{"compound": "zinc-blende CdS", "space_group": "F-43m", "method": "PET-MAD-S 1.6 (machine-learned potential)", "cell volume per atom [Å^3/atom]": 25.4, "measured": "volume = 24.81 Å³/atom (diffraction)"}